Compound  Space group  System  Theory  Remark  top zone-centre optical mode [1/cm]  measured
cubic ScHg2SbO6  Fm-3m  -  MACE-MPA-0 (machine-learned potential)  without LO-TO splitting  802  -
tetragonal ZrO2  -  (001) in-plane biaxial strain of -0.5%  DFT (PBEsol)  without LO-TO splitting  648  unstrained ZrO2 (tetragonal, P42/nmc): highest zone-centre phonon 648 cm⁻¹ (powder, Raman spectroscopy)
tetragonal CGeSi14  P-42m  -  PET-OMAD-S (machine-learned potential)  without LO-TO splitting  618  -
Fe6PtAu  P4/mmm  -  MACE-MPA-0 (machine-learned potential)  without LO-TO splitting  209  -
tetragonal MnFe2CoNi8  P4mm  -  PET-OMat-S (machine-learned potential)  without LO-TO splitting  284  -
CuAu-I-type Ga2SbAs  -  -  DFT (PBE)  without LO-TO splitting  224  -
tetragonal HfZrN2  P4/mmm  -  DFT (r2SCAN)  without LO-TO splitting  521  -
GeSe  -  sheet, +1.5% biaxial strain in its plane  DFT (PBE)  without LO-TO splitting  234  -
CuPt-ordered GaAlAs2  R3m  -  MACE-MPA-0 (machine-learned potential)  without LO-TO splitting  330  -
ScInC3N6  R3c  -  MACE-MPA-0 (machine-learned potential)  without LO-TO splitting  2295  -
GaI3  -  2D sheet  DFT (PBEsol)  without LO-TO splitting  216  -
cubic ZnTe  F-43m  (001) in-plane biaxial strain of -0.8%  DFT (PBEsol)  without LO-TO splitting  185  unstrained ZnTe (F-43m): highest zone-centre phonon 176.8 cm⁻¹ (inelastic neutron scattering at room temperature)
orthorhombic VMo2NiSi2  Pmma  -  SevenNet-0 (machine-learned potential)  without LO-TO splitting  457  -
orthorhombic InGaSe2  I222  -  DFT (PBEsol)  without LO-TO splitting  250  -
hexagonal GeO2  -  under biaxial strain of +3% in the (0001) plane, other dimensions fixed  DFT (PBEsol)  without LO-TO splitting  908  unstrained GeO2 (P3121): highest zone-centre phonon 960 cm⁻¹ (Raman)
cubic TiCo  Pm-3m  (001) in-plane biaxial strain of +1.5%  DFT (r2SCAN)  without LO-TO splitting  238  -
cubic Na3P  Fm-3m  -  DFT (PBE)  without LO-TO splitting  195  -
MgZnO2  P3m1  +3% biaxial strain in the (0001) plane  DFT (PBEsol)  without LO-TO splitting  512  -
Sb2Te3  -  sheet, +0.5% biaxial strain in its plane  DFT (PBE)  without LO-TO splitting  168  -
orthorhombic CdZnF4  Cmmm  at p = 3 GPa  DFT (PBEsol)  without LO-TO splitting  509  -
KGaHg2  F-43m  -  DFT (PBEsol)  without LO-TO splitting  163  -
orthorhombic CrB  Cmcm  -2% [010] uniaxial strain  DFT (PBEsol)  without LO-TO splitting  841  -
cubic BaZrO3  -  in the PbZrO3 lattice  DFT (PBEsol)  without LO-TO splitting  546  unstrained BaZrO3 (cubic perovskite, Pm-3m): highest zone-centre phonon 516 cm⁻¹ (single crystal, infrared reflectivity with Kramers-Kronig analysis)
monoclinic CoPtNi2  C2/m  -  MACE-MPA-0 (machine-learned potential)  without LO-TO splitting  238  -
tetragonal PtHg2  P4/mmm  -  PET-MAD-S 1.6 (machine-learned potential)  without LO-TO splitting  162  -
tetragonal HfSi4C5  I-4  -  DFT (r2SCAN)  without LO-TO splitting  814  -
CdI2-type SnSe2  -  (0001) in-plane biaxial strain of +1.2%  revPBE+D3(BJ)  without LO-TO splitting  239  -
tetragonal ThGa2  I4_1/amd  (001) in-plane biaxial strain of +0.8%  MACE-MPA-0 (machine-learned potential)  without LO-TO splitting  255  -
α-GeTe  R3m  -  PET-OMat-S (machine-learned potential)  without LO-TO splitting  148  highest zone-centre phonon 127 cm⁻¹ (rhombohedral ferroelectric, Raman scattering)
hexagonal HfNbN2  P-6m2  -  DFT (PBE)  without LO-TO splitting  577  -
trigonal HfZrTiN3  P3m1  -  SevenNet-l3i5 (machine-learned potential)  without LO-TO splitting  551  -
monoclinic Sc5InN6  P2/m  -2% [010] uniaxial strain  DFT (PBE)  without LO-TO splitting  633  -